Calculated properties

Task: estimate the BEEF-vdW result for Fe3Ni2 (Pmna, #53).
Answer: mean density of states in a window of roughly ±0.2 eV centred on EF 0.852 states/eV per atom, spin polarization near the Fermi level -63.90 % and maximum atom-resolved spin moment 2.641 Bohr magnetons
Experimentally, Fe0.6Ni0.4 (alloy, Fm-3m) has an ordered moment of 2.44 μB (polycrystal, for Fe, 298 K, disordered, neutron scattering).

Q: What does LDA give for Li3TaO4 (Pmn21, #31)?
A: The computed energy gap is 5.16 eV.
Experiment gives Li3TaO4 (alloy, Fm-3m) a band gap of 4.65 eV.

Task: estimate the SevenNet-l3i5 (machine-learned potential) result for Ag2SiSe3 (Cmc21, #36).
Answer: lowest Γ-point phonon frequency excluding acoustic modes (imaginary reported as negative) 21.39 cm⁻¹

Task: estimate the HSE06 result for the (010) facet of Ti3C2N (Immm, #71) (6.4 Å film).
Answer: WF 3.63 eV

Q: What does PET-OMat-S (machine-learned potential) give for Sn substituting for Mg in MgYZn4 (P6/mmm) (1 in 6)?
A: The substitution energy is 0.12 eV.

Task: estimate the MACE-MPA-0 (machine-learned potential) result for substitutional Al on the Ga site (next to 6 Ga, 3 Rh, 4 Ru and 1 Sc) in ScRu2RhGa4 (R-3m, #166) (1 in 16).
Answer: substitution energy -0.66 eV

Task: estimate the PET-OMat-S (machine-learned potential) result for Ru2Rh2NiAl5 (P4mm, #99).
Answer: lowest Γ-point phonon frequency excluding acoustic modes (imaginary reported as negative) 78.17 cm⁻¹

Q: What does DD-RSH-CAM give for a neutral missing S atom (site 3 of 3) in Mo2S3Te (Pmc21, #26) (24-atom cell)?
A: The computed largest gap near EF is 0.612 eV and the computed occupied-unoccupied gap is 0.612 eV.